Calculated properties

r2SCAN gives a cadmium atom occupying a germanium lattice site in Ni₂Ge (P6₃/mmc) (1-in-12 replacement) a lattice constant a of 4.004 Å, a lattice constant c of 5.042 Å, a mean distance from the doped site to its 11 nearest neighbours of 2.608 Å and a change in volume per atom of 1.379 %.

r2SCAN gives a titanium atom occupying an aluminum lattice site (site 1 of 2) in Ba₂AlTaO₆ (R3̄m) (1-in-4 replacement) a lattice constant a of 5.789 Å, a lattice constant c of 28.29 Å, a mean distance from the doped site to its 6 nearest neighbours of 2.022 Å and a change in volume per atom of 1.718 %.

r2SCAN gives a rhenium atom occupying a tungsten lattice site (site 5 of 5) in W₅MoIr₅Cu (Pm) (1-in-10 replacement) a lattice constant a of 5.558 Å, a lattice constant b of 4.427 Å, a lattice constant c of 7.284 Å, a mean distance from the doped site to its 12 nearest neighbours of 2.725 Å and a change in volume per atom of -0.376 %.

r2SCAN predicts that a carbon atom occupying an oxygen lattice site in CdIn₂O₄ (I4₁/amd) (1-in-16 replacement) has a lattice constant a of 6.549 Å, a lattice constant c of 9.265 Å, a mean distance from the doped site to its 4 nearest neighbours of 2.289 Å and a change in volume per atom of 1.246 %.

r2SCAN predicts that a silicon atom occupying a tellurium lattice site in stannite Cu₂HgSnTe₄ (1-in-16 replacement) (remark: doubtful: the k-mesh, or the interpolation on it, may be too coarse) has a lattice constant a of 6.193 Å and a lattice constant c of 12.38 Å.

r2SCAN gives Rb₂NbF₆ (P3̄m1) a lattice constant a of 6.166 Å and a lattice constant c of 4.562 Å. Experimentally, it has a = 6.071, c = 4.801 Å (293 K, diffraction).

r2SCAN predicts that Ga₂GeBi (I4̄2d) has a lattice constant a of 6.014 Å, a lattice constant c of 12.00 Å, a density of 6.443 g/cm³, a mean distance to the nearest neighbour of 2.537 Å and a shortest distance between two atoms of 2.464 Å.

r2SCAN predicts that a silicon atom occupying an antimony lattice site (next to 3 Ga and 1 In) in InGa₅Sb₆ (P2) (1-in-12 replacement) has a lattice constant a of 6.163 Å, a lattice constant b of 6.134 Å, a lattice constant c of 9.743 Å, a mean distance from the doped site to its 4 nearest neighbours of 2.466 Å and a change in volume per atom of -2.424 %.